Simulation summary

WC gives CdHg3S3Se [#38] (remark: doubtful: it includes the strain energy of another functional's geometry) a formation energy of -0.3 eV per atom.
HSE06 predicts that the (11-20) facet of Sc2SbTe [#166] (4.1 Å film) has a work function of 3.5 eV.
r2SCAN gives a zinc-for-aluminum substitution in LaScAl2 [#123] (5% Zn) a lattice constant a of 3.582 Å, a lattice constant c of 7.239 Å, a mean distance from the doped site to its 13 nearest neighbours of 3.230 Å and a change in volume per atom of -0.317 %.
r2SCAN gives a zinc-for-gallium substitution (site 2 of 5) in Ga5Al2Sb7 [#8] (1 in 15) a lattice constant a of 7.523 Å, a lattice constant b of 4.342 Å, a lattice constant c of 24.90 Å, a mean distance from the doped site to its 4 nearest neighbours of 2.622 Å and a change in volume per atom of -0.268 %.
r2SCAN+rVV10 gives a neutral interstitial neon atom in AgAl [#11] (32-atom cell, Ag-rich) (remark: doubtful: it includes the strain energy of another functional's geometry) a formation energy of 4.0 eV.
r2SCAN gives a neutral antimony-site vacancy (site 4 of 4) in In4GaPSb4 [#8] (30-atom cell, from the pure elements) a formation energy of 2.8 eV.
r2SCAN+D3(BJ) gives AgNCO [#11] a shear modulus (Hill average) of 7.32 GPa, a Young's modulus (Hill average) of 19.97 GPa and a Poisson's ratio (Hill average) of 0.364.
Measurements on undoped AgAlSe2 (I-42d) find a band gap of 2.55 eV. PBEsol gives a lead-for-silver substitution in AgAlSe2 (silver aluminium diselenide) [#115] (1 in 8) a computed widest gap near the Fermi level of 0.819 eV and a computed gap between filled and empty levels of 0.000 eV.
r2SCAN predicts that BaScSi [P4/nmm] has a lattice constant a of 4.849 Å, a lattice constant c of 7.450 Å, a density of 3.988 g/cm³, a mean distance to the nearest neighbour of 3.000 Å and a shortest distance between two atoms of 2.767 Å.
PBEsol predicts that Ta16AlGa [C2/m] (remark: doubtful: the k-mesh, or the interpolation on it, may be too coarse) has a lattice constant a of 10.41 Å, a lattice constant b of 9.498 Å and a β of the conventional cell of 108.8 °.
r2SCAN predicts that a lithium-for-magnesium substitution (next to 12 Mg) in Mg7Sb [#225] (1 in 28) has a lattice constant a of 8.952 Å, a mean distance from the doped site to its 12 nearest neighbours of 3.146 Å and a change in volume per atom of -0.360 %.
PBEsol predicts that Li8Ba2BiSb3 [#6] (remark: doubtful) has an electron effective mass of 0.38 electron masses.
PET-OMat-S+D3(BJ) (machine-learned potential) predicts that Cd2Zn2Se3Te [#6] has a shear modulus (Hill average) of 17.66 GPa, a Young's modulus (Hill average) of 47.54 GPa and a Poisson's ratio (Hill average) of 0.346.
HSE06 gives the (100) facet of ordered Ge0.5Si0.5C [#40] (5.3 Å film) a computed band gap of 0.7 eV.
WC predicts that the (10-10) facet of Zr3PtPd2Al3 [#189] (6.0 Å film) (remark: doubtful: it includes the strain energy of another functional's geometry) has a surface energy of 2.2 J/m².
LDA predicts that Ba2MnPt3Sn4 [#115] has a density of states within about 0.4 eV of the Fermi level of 0.580 states/eV per atom, a spin polarisation near the Fermi level of -5.57 % and a largest spin moment on one atom of 3.802 μB.
r2SCAN gives a neutral indium-on-iodine antisite defect (site 1 of 3) in TlIn4I5 [#166] (30-atom cell, from the pure elements) a formation energy of 2.8 eV.
TASK gives Co3CdN [#221] a density of states within about 0.4 eV of the Fermi level of 0.779 states/eV per atom, a spin polarisation near the Fermi level of -75.51 % and a largest spin moment on one atom of 1.382 μB.
r2SCAN+SOC gives a molybdenum-for-tantalum substitution (site 1 of 4) in Ti3Ta4SiC4 [#156] (1 in 16) (remark: doubtful: it includes the strain energy of another functional's geometry) a substitution energy of 0.4 eV.
MACE-MPA-0 (machine-learned potential) predicts that the (001) surface of MnNi2 [I41/amd] (5.4 Å film) has a surface energy of 1.9 J/m².
r2SCAN+rVV10 predicts that a silver-for-mercury substitution in Mg3HgZn2Te6 [#156] (1 in 4) (remark: doubtful: it includes the strain energy of another functional's geometry) has a substitution energy of 0.6 eV.
PET-OMat-S (machine-learned potential) predicts that Ba6Au3SbAs2 [#71] has a shear modulus (Hill average) of 16.80 GPa, a Young's modulus (Hill average) of 43.05 GPa, a highest zone-centre vibration of the computed cell of 104.8 cm⁻¹, an energy of mixing from Ba2AuSb and Ba2AuAs in the Fm-3m structure of 0.685 meV/atom, a Poisson's ratio (Hill average) of 0.282 and a longitudinal speed of sound in a polycrystal of 2.831 km/s.
PBEsol+DMFT predicts that Co2PtCu2 [#71] has a computed band gap of 0.0 eV.
SevenNet-l3i5 (machine-learned potential) predicts that Zr4Ta3Nb4VN4 [#107] has a formation energy of -0.8 eV per atom.